We ran an optimally tuned hybrid with spin-orbit coupling on monoclinic CaGa4O7 (C2/c) and found that its calculated E_gap is 5.79 eV.

When monoclinic CaHg2Te3 (Cc) is calculated with G0W0 with spin-orbit coupling, the calculated E_gap is 0.81 eV.

When orthorhombic ZnInAsSe (Pca21) is calculated with HSE06, the calculated E_gap is 1.29 eV.

When monoclinic CsAg3S2 (C2/m) is calculated with DD-r²SCANH with spin-orbit coupling, the calculated E_gap is 1.65 eV.

When GeSiO4 (P3121) is calculated with DD-r²SCANH with spin-orbit coupling, the calculated E_gap is 8.97 eV.

When orthorhombic InAsS (Pnma) is calculated with vdW-DF3-opt2, the calculated E_gap is 0.88 eV.

When orthorhombic potassium calcium bromide (KCaBr3) (Pnma) is calculated with G0W0 with spin-orbit coupling, the calculated E_gap is 7.39 eV.

When cubic PmAg4Cd (F-43m) is calculated with r2SCAN (remark: 4f levels left out), the calculated E_gap is 0.00 eV.

Experimentally, CuTaO3 (R-3c) has a band gap of 2.23 eV (powder, diffuse reflectance). We ran HSE06 on CuTaO3 (R-3c) and found that its calculated E_gap is 2.10 eV.

We ran PBEsol on Heusler ScCu2Ga (Fm-3m) and found that its calculated E_gap is 0.00 eV.

We ran HSE06 on triclinic Sc7W12TcO48 (P1) and found that its calculated E_gap is 1.74 eV.

We ran HSE06 on cubic Sm3Au3Sb4 (I-43d) (remark: 4f levels left out) and found that its calculated E_gap is 0.91 eV.

Experimentally, Na2ZnSe2 (Ibam) has a band gap of 2.9 eV (powder, diffuse reflectance). When Na2ZnSe2 (Ibam) is calculated with DD-RSH-CAM with spin-orbit coupling, the calculated E_gap is 3.67 eV.

When AgAlCr4Se8 (F-43m) is calculated with HSE06, the calculated E_gap is 1.35 eV.

We ran r2SCAN on Ti6AlC4 (Cmcm) and found that its calculated E_gap is 0.00 eV.

When ZnAl2SiN4 (I-42m) is calculated with HSE06, the calculated E_gap is 4.53 eV.

We ran HSE06 on NaCaVO4 (Cmcm) and found that its calculated E_gap is 5.32 eV.

Experiment gives YCuOSe (P4/nmm) an optical gap of 2.58 eV (polycrystal, bulk). When tetragonal YCuOSe (P4/nmm) is calculated with DD-r²SCANH with spin-orbit coupling, the calculated E_gap is 2.67 eV.

When BaTe3 (P-421m) is calculated with HSE06, the calculated E_gap is 1.49 eV.

When monoclinic CrSi17N24 (Pm) is calculated with r2SCAN, the calculated E_gap is 1.51 eV.

We ran r²SCAN+rVV10 on monoclinic ordered Mg0.5Cd0.5Te0.75Se0.25 (C2) and found that its calculated E_gap is 1.94 eV.

When Cd2ZnSe3 (alloy, P63mc) is measured, the band gap is 1.99 eV (295 K, photoluminescence). When orthorhombic Cd2ZnSe3 (Imm2) is calculated with HSE06, the calculated E_gap is 1.71 eV.

When Ho3TaO7 (C2221) is calculated with HSE06 (remark: 4f levels left out), the calculated E_gap is 5.11 eV.

When tetragonal AgCuZnSnTe4 (I-4) is calculated with HSE06, the calculated E_gap is 0.96 eV.